Simulation summary

Calculations on Mg2Zn2S3Te in R3m (on the lattice of Mg2Cd2S3Te) with DFT (PBEsol) yield a mean distance to the nearest neighbour of 2.484 Å and a mean distance from the Zn site to its 4 nearest neighbours of 2.487 Å.

Calculations on Tl₃Pu in Pm3̄m, #221 with TM yield a net moment of 0.0 μB/atom.

With DFT (PBEsol), we obtain for Al₄CuNiCo₂ in Pmm2, #25 a volume of 12 Å³/atom.

With HISS+SOC, we obtain for GaAgSTe in Ima2, #46 (under 4.5 GPa) a mean electron mass of 0.28 m_e.

Calculations on Lu4InGaN2 in P-6m2 with DFT (PBEsol) yield a bulk modulus of 105 GPa.

With hybrid DFT (HSE06), we obtain for ordered MgSe₀.₂₅S₀.₂₅Te₀.₅ in Ama2, #40 a density of 3.350 g/cm³, a mean distance to the nearest neighbour of 2.574 Å, a lattice constant a of 8.655 Å, a lattice constant b of 8.684 Å and a lattice constant c of 12.22 Å.

With PBEsol+SOC, we obtain for Ni₃CrS₄ in P4̄3m, #215 a density of states within about 0.2 eV of the Fermi level of 1.051 states/eV per atom, a largest spin moment on one atom of 0.147 μB and a largest orbital moment on one atom, in size of 0.014 μB.

Calculations on a two-dimensional (2D) nanosheet of Ga₃Tl₃Se₄Te₂ with PBE0@PBE (remark: doubtful) yield an electron affinity of 4.1 eV.

Calculations on sodium dichromate in C2/m, #12 with SevenNet-0 (machine-learned potential) yield a bulk modulus of 27 GPa.

Calculations on 4H-tin disulfide (under 6 GPa) with r2SCAN+D3(BJ) yield a volume of 20 Å³/atom.

With r2SCAN-L, we obtain for Ti₂SnTe₃Se₃ in P3m1, #156 (lattice parameters set to SnPd₂Te₃Se₃ values) a density of states within about 0.2 eV of the Fermi level of 0.664 states/eV per atom.

Calculations on PbAs in P3̄m1, #164 with optPBE-vdW yield a volume of 32 Å³/atom.

Calculations on Au₇PdCu in P3̄1m, #162 with MS1 (remark: doubtful: it includes the strain energy of another functional's geometry) yield an energy of formation of 0.0 eV/atom.

With HSE06+D3(BJ), we obtain for C₁₂H₁₀Cl₂ZnN₂O₄ in P1̄, #2 a calculated smallest direct gap of 4.000 eV.

Calculations on Ag₂SbOF₅ in Imm2, #44 with SevenNet-0+D3(BJ) (machine-learned potential) yield a volume of 19 Å³/atom.

With HLE16, we obtain for Ga₆S₂OSe₆ in Imm2, #44 (lattice parameters set to Al₆S₂OSe₆ values) a mean electron mass of 0.35 m_e.

With DFT (LDA), we obtain for Au7Al in I4/mmm (remark: doubtful: it includes the strain energy of another functional's geometry) an energy of formation of -0.1 eV/atom.

Calculations on In₆BAs₇ in R3m, #160 with GFN1-xTB (tight binding) yield a volume of 26 Å³/atom.

Calculations on Ag₂Ni₇ in P6̄2m, #189 with DFT (r2SCAN) yield an energy of formation of 0.3 eV/atom.

Calculations on alpha-ferric oxide with rigid-ion Morse (force field) yield a volume of 10 Å³/atom. Experiment gives it a volume of 10.09 Å³/atom (diffraction).

Calculations on Ca2RhAlO6 in C2/m with DFT (r2SCAN) yield a net moment of 0.2 μB/atom.

Calculations on In₂Ti₅ in C2/m, #12 with DFT (LDA) (remark: doubtful: it includes the strain energy of another functional's geometry) yield an energy of formation of -0.2 eV/atom.

Calculations on CdPb₂Br₆ in P3̄1m, #162 with GLLB-SC yield a mean electron mass of 1.01 m_e.

Calculations on C₂₂H₈S₆ in P1̄, #2 (under 0.5 GPa) with r2SCAN+D3(BJ) yield a lattice constant a of 3.799 Å, a lattice constant b of 13.97 Å, a lattice constant c of 16.46 Å, a density of 1.860 g/cm³, a mean distance to the nearest neighbour of 1.312 Å and a shortest distance from H to its first shell of neighbours of 1.080 Å. Experimentally, C22H8S6 (P-1) has a = 3.894, b = 14.334, c = 16.551 Å (single crystal, 298 K, single-crystal X-ray diffraction, on the paper's own axes).